First-principles data

formula  symmetry  system  functional  remark  result  measured
zinc-blende ZnSe  F-43m  -  PBEsol  -  atomic volume 22.4 A^3/atom  volume = 22.76 Å³/atom (diffraction)
Ta4TiNbFe2  P4/mmm  -  RPA@PBEsol  doubtful: it includes the strain energy of another functional's geometry  heat of formation -0.03 eV per atom  -
ordered Ge1.5Si1.5C  Pmm2  -  r2SCAN  -  atomic volume 15.8 A^3/atom  -
C10H10O4Te2  P-1  -  MVS  -  harmonic mean of the directional hole effective masses 1.305 m₀  -
Pd7Ge  Fm-3m  -1.2% isotropic strain within the (001) plane  optB88-vdW  -  density of states N(E) averaged over approximately EF ± 0.2 eV 1.289 states/eV per atom  -
Hf3Rh2PdAl3  P-62m  -  r2SCAN  -  unit-cell edge length a 7.133 Å; c 3.452 Å; ρ 10.14 g/cm³; average nearest-neighbour interatomic distance 2.643 Å  -
SiH4  C2/c  -  LDA  doubtful: it relaxed to a cell whose proportions differ from the given one's by over 8%  atomic volume 10.3 A^3/atom  -
FeIn2  Fddd  -  PBEsol+DMFT  not the ground state  maximum dynamically screened moment of a d shell in the paramagnetic state 1.411 μ_B; largest instantaneous d-electron local moment 2.175 μ_B  -